DFT results

HSE06 hybrid DFT predicts that rocksalt yttrium arsenide (Fm-3m, cubic) has an electronic DOS in a window of about ±0.2 eV centered on the Fermi energy of 0.062 states/eV per atom.

r2SCAN+D3(BJ) gives C7H8Se (P21, monoclinic) (external pressure of 2 GPa) (remark: without LO-TO splitting) a highest phonon wavenumber at q = 0 (without LO–TO splitting) of 3229 1/cm.

optPBE-vdW gives Ba4Ta2O9 (P63/m) (at 12 GPa) a mh* (harmonic average over directions) of 2.291 m_e.

r2SCAN meta-GGA predicts that Al3NiOs2U3 (P-62m, hexagonal) (remark: doubtful) has an enthalpy of formation of -0.4 eV atom⁻¹.

PBE0 gives C26H34N4 (P-1, triclinic) (external pressure of 1 GPa) a calculated lowest direct band-gap energy E_dir of 3.042 eV.

HSE06 hybrid DFT gives Eu2H3Cl (P-3m1) a maximum local spin moment of 6.713 Bohr magnetons.

DFT-LDA gives copper manganite (CuMn2O4) (Fd-3m, cubic) (collinear uudd ordering) an electronic DOS in a window of about ±0.4 eV centered on the Fermi energy of 0.663 states/eV per atom, a maximum local spin moment of 2.248 Bohr magnetons and an energy difference ΔE with respect to the FM-initialised solution of 104.9 meV per Mn atom.

SevenNet-l3i5 (machine-learned potential) gives Pt3FeMn4 (Pmmm, orthorhombic) (remark: doubtful: it relaxed to a cell whose proportions differ from the given one's by over 8%) a VRH shear modulus G of 60.00 GPa, an E_VRH of 161.5 GPa, a Poisson's ratio from the Hill-averaged bulk and shear moduli of 0.346, a polycrystalline longitudinal elastic wave velocity vl of 4.518 km s⁻¹, a transverse sound velocity vt of the polycrystalline aggregate of 2.195 km s⁻¹ and a Debye temperature from elastic constants of 302.2 K.

r2SCAN meta-GGA predicts that Na2ZnBr4 (Cmmm) (-1% biaxial strain in the (001) plane) has an atomic volume of 27 A^3/atom. As measured, unstrained Na2ZnBr4 (Pnma) has a volume of 29.81 Å³/atom (diffraction).

PET-OMat-S (machine-learned potential) gives PuIn2 (Cmmm) (remark: not the ground state) an atomic volume of 26 A^3/atom.

r2SCAN meta-GGA predicts that Co2NbTi3 (P4/mmm, tetragonal) (remark: without LO-TO splitting) has a highest phonon wavenumber at q = 0 (without LO–TO splitting) of 323 1/cm.

HSE06 hybrid DFT predicts that Al4Pt3IrSr2 (P-4m2, tetragonal) has an elastic tensor component C33 of 146.9 GPa, an elastic tensor component C44 of 47.74 GPa, a Poisson's ratio from the Hill-averaged bulk and shear moduli of 0.324, a polycrystalline longitudinal elastic wave velocity vl of 4.279 km s⁻¹, a transverse sound velocity vt of the polycrystalline aggregate of 2.182 km s⁻¹ and a Debye temperature from elastic constants of 271.2 K.

r2SCAN meta-GGA predicts that NaMgBiI6 (P312) has an elastic tensor component C33 of 20.21 GPa, an elastic tensor component C44 of 5.55 GPa, a Poisson's ratio from the Hill-averaged bulk and shear moduli of 0.300, a polycrystalline longitudinal elastic wave velocity vl of 2.305 km s⁻¹, a transverse sound velocity vt of the polycrystalline aggregate of 1.233 km s⁻¹ and a Debye temperature from elastic constants of 119.7 K.

SevenNet-0 (machine-learned potential) predicts that NbBiSr2O6 (C2/m, monoclinic) (remark: without LO-TO splitting) has a highest phonon wavenumber at q = 0 (without LO–TO splitting) of 707 1/cm.

r2SCAN+rVV10 predicts that SnPbSeTe (P4/nmm) (-1.5% biaxial strain in the (001) plane) has a power reflection coefficient at 589 nm of 55.88 %, a RI at 193 nm of 1.128 and an extinction coefficient at 193 nm of 1.622.

r2SCAN+SOC predicts that Ta2HfC (P63/mmc) (at 15 GPa) has an atomic volume of 15 A^3/atom.

r2SCAN meta-GGA gives AgCu4NiAl2 (Pm) an atomic volume of 13 A^3/atom.

r2SCAN meta-GGA predicts that MgPb3Se4 (R-3m, rhombohedral) (+1.5% [1-100] uniaxial strain) has an avg. transverse strain εT of -0.464 %.

BLYP gives perovskite NiLaO3 (R-3c, rhombohedral) (biaxially strained by +3% in the (0001) plane) an electronic DOS in a window of about ±0.2 eV centered on the Fermi energy of 0.403 states/eV per atom.

r2SCAN meta-GGA gives Bi2CdK2Rb2 (R-3m, rhombohedral) (biaxially strained by +1% in the (10-10) plane) (remark: doubtful) a mh* (harmonic average over directions) of 1.313 m_e.

DFT-LDA predicts that Co8WTiTa2 (P-4m2, tetragonal) has a magnetization M of 0.2 μ_B/atom.

DFT (PBEsol) gives W2BaO6 (P-31m, trigonal) a VRH shear modulus G of 21.89 GPa, an E_VRH of 60.89 GPa, an elastic tensor component C11 of 188.1 GPa, an elastic tensor component C12 of 155.9 GPa, an elastic tensor component C13 of 53.37 GPa and an elastic tensor component C33 of 82.10 GPa.

DFT-LDA gives tetragonal magnesium fluoride (biaxially strained by +3% in the (110) plane) an atomic volume of 11 A^3/atom. Experimentally, unstrained MgF2 (P42/mnm) has a volume of 10.87 Å³/atom (diffraction).

rigid-ion Morse (force field) gives zirconium germanate (ZrGeO4) (Cmmm, orthorhombic) an atomic volume of 11 A^3/atom. In the lab, ZrGeO4 (I41/a) shows a volume of 10.41 Å³/atom (diffraction).

r2SCAN+D3(BJ) gives chalcostibite CuSbS2 (Pnma) an enthalpy of formation of -0.4 eV atom⁻¹. As measured, it has a formation enthalpy of -126.9 kJ/mol (powder, 298 K, EMF with a Cu+ solid electrolyte).

DFT (PBEsol) gives NiAsO2 (P1, triclinic) (FM) (remark: doubtful) an atomic volume of 12 A^3/atom.

HSE06 hybrid DFT gives TlAuI4 (C2/m, monoclinic) (external pressure of 2 GPa) a threshold energy for strong absorption (10 per micrometer) of 1.603 eV, a power reflection coefficient at 589 nm of 35.49 %, a RI at 589 nm of 2.822, an extinction coefficient at 589 nm of 1.700, a RI at 193 nm of 1.808 and an extinction coefficient at 193 nm of 1.840.

TM predicts that Rh3Cu2 (R-3m) has an atomic volume of 13 A^3/atom.

r2SCAN meta-GGA predicts that PtPd2Ti3Ge2Si (Amm2, orthorhombic) has a longest center-to-vertex distance in the Pd coordination polyhedron of 2.488 Å.

r2SCAN meta-GGA gives Ga4Ni4Ru3FeMn4 (P-43m, cubic) (+1.5% strain along [111], no Poisson relaxation) (remark: doubtful) an electronic DOS in a window of about ±0.4 eV centered on the Fermi energy of 0.530 states/eV per atom, a spin polarization P close to the Fermi level of 59.05 % and a strain energy per atom of 3.043 meV/atom.

r2SCAN meta-GGA predicts that LaY4AlO9 (Cm) has a mean Al-site bond distance (CN = 6) of 2.311 Å.

r2SCAN meta-GGA predicts that Ti5Te4 (I4/m, tetragonal) (under biaxial strain of +1.6% in the (100) plane, other dimensions fixed) has an average distance from each atom to its closest neighbor of 2.815 Å, a shortest bond length from Ti to its first coordination sphere of 2.800 Å and a longest center-to-vertex distance in the Ti coordination polyhedron of 2.976 Å.